Experimentally, unstrained SnS (Pnma) has a shear modulus of 23.11 GPa (polycrystal, 97% dense, ultrasonic speeds), a Young's modulus of 39.6 GPa (ultrasonic pulse echo) and a Poisson's ratio of 0.251 (polycrystal, 97% dense, ultrasonic longitudinal and transverse speeds). With rVV10, we obtain for orthorhombic SnS (space group Pnma, no. 62) (on the lattice of SnSe) a shear modulus (Hill average) of 10.69 GPa, a Young's modulus (Hill average) of 25.52 GPa and a Poisson's ratio (Hill average) of 0.194. With DFT (LDA), we obtain for FeB-type TiSi (space group Pnma, no. 62) (+2.25% biaxial strain in the (001) plane) a density of states within about 0.2 eV of the Fermi level of 0.324 states/eV per atom. Calculations on L10 PtZn (space group P4/mmm, no. 123) (+1% biaxial strain in the (001) plane) with SevenNet-l3i5 (machine-learned potential) (remark: without LO-TO splitting) yield a top optical phonon of 179 cm⁻¹. With DFT-r2SCAN, we obtain for a sheet of Al2TeSe a mean in-plane Young's modulus of the sheet of 67.78 N/m. Calculations on tetragonal KLaTi2O6 (space group P4/mmm, no. 123) (-2.4% biaxial strain in the (001) plane) with AM05 yield a theoretical band gap of 1.9 eV. Calculations on monoclinic RuMn3O8 (space group Pm, no. 6) (+0.8% uniaxial strain along [100]) with DFT-PBE (remark: not the ground state; doubtful) yield a density of states within about 0.4 eV of the Fermi level of 0.232 states/eV per atom, a spin polarisation near the Fermi level of 35.03 %, a largest spin moment on one atom of 2.784 μB, an energy relative to the unstrained cell of 0.060 meV/atom and a uniaxial stress, positive in tension of 0.397 GPa. Calculations on rhombohedral In3GaAl4O12 (space group R3, no. 146) (at 20 GPa) with DFT-PBEsol yield a change in volume of -8.517 %. With DFT-PBE, we obtain for orthorhombic KLaSn2O6 (space group Amm2, no. 38) a mean electron mass of 0.19 electron masses. With GFN1-xTB (tight binding), we obtain for trigonal W4S7Se (space group P3m1, no. 156) (+0.8% uniaxial strain along [1-100]) a theoretical band gap of 1.2 eV. With DFT-r2SCAN, we obtain for NiAs-type CrTe an energy of formation of -0.4 eV per atom. With DFT-PBEsol, we obtain for tetragonal La2RuAlO6 (space group P4/mmm, no. 123) (at 2.5 GPa) (remark: doubtful) a net moment of 0.0 μB per atom. Experimentally, unstrained Li2MnO3 (C2/m) has an ordered moment of 2.345 μB (for Mn, 6 K, neutron powder diffraction). Calculations on layered Li2MnO3 (space group C2/m) (+3% biaxial strain in the (001) plane) with mBJ yield a largest spin moment on one atom of 2.564 μB.